Calculated properties

Calculations on TiVSi [I4/mmm, No. 139] with DFT (PBEsol) yield an electrical resistivity at 300 K of 39.3 μΩ-cm.
Calculations on Zr2ZnIn [I4/mmm] with DFT (PBEsol) yield an electrical resistivity at 300 K of 22.4 μΩ-cm.
Calculations on LaScS2 [R3m] (on the lattice of LaYS2) with r2SCAN meta-GGA (remark: doubtful) yield an electrical resistivity at 300 K of 53.1 μΩ-cm.
With r2SCAN meta-GGA, we obtain for Zr2CO [Pmma] an electrical resistivity at 300 K of 39.4 μΩ-cm.
With r2SCAN meta-GGA, we obtain for GaCu3Ca2 [Cm, No. 8] an electrical resistivity at 300 K of 35.0 μΩ-cm.
Calculations on Al5PtTi [P4/mmm, No. 123] with r2SCAN meta-GGA yield an electrical resistivity at 300 K of 24.7 μΩ-cm.
With r2SCAN meta-GGA, we obtain for InGeGaTe3 [P3m1, No. 156] an electrical resistivity at 300 K of 69.9 μΩ-cm.
Calculations on MoScC2 [P63/mmc, No. 194] with DFT (PBEsol) (remark: doubtful) yield an electrical resistivity at 300 K of 99.9 μΩ-cm.
Calculations on GaZn2Sc [P4/mmm, No. 123] with DFT (PBEsol) yield an electrical resistivity at 300 K of 16.0 μΩ-cm.
Calculations on Ag2AuSc [P4mm, No. 99] with r2SCAN meta-GGA yield an electrical resistivity at 300 K of 13.9 μΩ-cm.
With r2SCAN meta-GGA, we obtain for Ta2V3Nb [R-3m] an electrical resistivity at 300 K of 75.2 μΩ-cm.
Calculations on body-centered tetragonal indium (-1.5% biaxial strain in the (100) plane) with DFT (PBEsol) yield an electrical resistivity at 300 K of 6.8 μΩ-cm. Measurements on unstrained In (tetragonal, In type, I4/mmm) find a resistivity of 8 μΩ cm.
Calculations on LuNi2B2C (lutetium nickel borocarbide) [I4/mmm, No. 139] (+1.5% uniaxial strain along [001]) with DFT (PBEsol) yield an electrical resistivity at 300 K of 39.7 μΩ-cm. Measurements on unstrained LuNi2B2C (I4/mmm) find a resistivity of 47 μΩ cm (single crystal, 300 K).
With DFT (PBEsol), we obtain for PdPt [I41/amd, No. 141] an electrical resistivity at 300 K of 12.6 μΩ-cm.
With DFT (PBEsol), we obtain for Mo3Nb2Zr [P4/mmm, No. 123] an electrical resistivity at 300 K of 10.1 μΩ-cm.
Calculations on Sn2Co2Ni [P3m1, No. 156] with r2SCAN meta-GGA yield an electrical resistivity at 300 K of 19.5 μΩ-cm.